Ga4AlAs4Sb in Imm2, -3.6% uniaxial strain along [001] / PET-MAD-S 1.6 (machine-learned potential) / volume 23.7 Å³/atom
Li2Ga2SeTe3 in Fmm2, 4.5 GPa / PBE / volume 22.7 Å³/atom
MoPbS4 in Cmmm / PET-OMAD-S (machine-learned potential) / volume 23.0 Å³/atom
MoReS4 in Cm / rev-vdW-DF2 / volume 17.6 Å³/atom
In4NPAs2 in P1, Cm order with 54% unlike pairs / PET-OMat-S (machine-learned potential) / volume 24.9 Å³/atom
Ga2O3 in R-3, ε_[0001] = +1.2%, uniaxial / GFN1-xTB (tight binding) / volume 10.8 Å³/atom; vs observed: unstrained Ga2O3 (C2/m): volume = 10.44 Å³/atom (273 K, diffraction)
Pb2Ti2P3F3 in Pmmm / LDA / volume 16.9 Å³/atom
rock-salt NaCl in Fm-3m / PBEsol / volume 22.1 Å³/atom; vs observed: volume = 22.43 Å³/atom (diffraction)
Cs2AgNi3F12 in R-3m / PBE+U / volume 16.1 Å³/atom
Fe3Co2 in Fmmm, ε_biax = +2% in the (100) plane / MEAM (force field) / volume 11.6 Å³/atom
CdSiO3 in C2/m / PBE / volume 12.6 Å³/atom; vs observed: CdSiO3 (P21/c): volume = 12.62 Å³/atom (293 K, diffraction)
AlBN2 in P3m1, +2.4% uniaxial strain along [0001] / PBEsol / volume 8.3 Å³/atom
ScInO3 in R-3c / PBEsol / volume 12.3 Å³/atom
ZnBi in Pbca, ε_biax = +3% in the (001) plane / PET-MAD-S 1.6 (machine-learned potential) / volume 27.8 Å³/atom; vs observed: unstrained ZnBi (P63mc): volume = 33.44 Å³/atom (diffraction)
anatase HfO2 in I41/amd / PBEsol+U / volume 13.9 Å³/atom; vs observed: HfO2 (P21/c): volume = 11.53 Å³/atom (diffraction)
WTiS3Se in P3m1 / rev-vdW-DF2 / volume 18.9 Å³/atom